Calculated properties

monoclinic SO3 (space group P21/c, No. 14), (010)-plane biaxial strain: +2% by GW (G0W0 from HSE06) → calculated smallest direct gap 9.827 eV
InAlP2 (space group P3m1) by M08-SO → calculated smallest direct gap 4.255 eV [observed: Al0.5In0.5P (alloy, F-43m): smallest direct gap 2.69 eV (film, 5 K)]